DFT results

crystal  space group  lab value  method  bulk modulus in the Reuss approximation at 300 K computed with a machine-learned force field [GPa]
β-B2O3  Cmc21  bulk modulus 169 GPa (powder, synchrotron X-ray diffraction in a diamond anvil cell)  PET-OMAD, Reuss's bound at 300 K (on a structure that the potential relaxed and DFT didn't)  107
U3Rh2HgZn3  #189  -  PET-OMat, Reuss's bound at 300 K, on a structure that the potential relaxed and DFT didn't  101
NbSbO4F2  P1  -  PET-OMAD, Reuss's bound at 300 K, on a structure that the potential relaxed and DFT didn't  34.8
TaSbO4F2  #24  -  PET-OMAD, Reuss's bound at 300 K (on a structure that the potential relaxed and DFT didn't)  85
AlU3O6(OH)6  R-3  -  PET-OMat, Reuss's bound at 300 K, on a structure that the potential relaxed and DFT didn't  41
Mg2CdF6  P-31m  -  a learned potential, Reuss's bound at 300 K, on a structure that the potential relaxed and DFT didn't  89.4
SmNbO4  #141  -  a learned potential, Reuss's bound at 300 K, on a structure that the potential relaxed and DFT didn't  127.4
PbSb2O6-type SrSb2O6  -  -  PET-OMAD, Reuss's bound at 300 K (on a structure that the potential relaxed and DFT didn't)  79
NdAsO4  I41/amd  -  PET-OMat, Reuss's bound at 300 K (on a structure that the potential relaxed and DFT didn't)  106
MgSn2F6  #14  -  a learned potential, Reuss's bound at 300 K, on a structure that the potential relaxed and DFT didn't  9.5
Ta3Os9Si3B2  #189  -  PET-OMAD, Reuss's bound at 300 K (on a structure that the potential relaxed and DFT didn't)  292
LuU4N5  #139  -  PET-OMat, Reuss's bound at 300 K (on a structure that the potential relaxed and DFT didn't)  186
Mg2Ti2NbN5  #88  -  a learned potential, Reuss's bound at 300 K, on a structure that the potential relaxed and DFT didn't  234.4
LaTiOsO6  C2/m  -  PET-OMat, Reuss's bound at 300 K, on a structure that the potential relaxed and DFT didn't  149.9
Cr2ReO6  #136  -  PET-OMat, Reuss's bound at 300 K, on a structure that the potential relaxed and DFT didn't  191.4
Hf14Sn  R-3  -  a learned potential, Reuss's bound at 300 K, on a structure that the potential relaxed and DFT didn't  105.9